First-principles data

Ga3RuSc3Sn2 (space group P-62m, no. 189) by r2SCAN meta-GGA -> incompressibility 85 GPa
AgSTe2 (space group Cm, no. 8) by r2SCAN+rVV10 -> incompressibility 38 GPa
Ge2Ni3Sr (space group P6_3/mmc, no. 194) by r2SCAN meta-GGA -> incompressibility 100 GPa
AlCTi3 (space group Cmcm, no. 63) by r2SCAN meta-GGA -> incompressibility 149 GPa [experimental value: AlCTi3 (Pm-3m): bulk modulus = 140.4 GPa (powder)]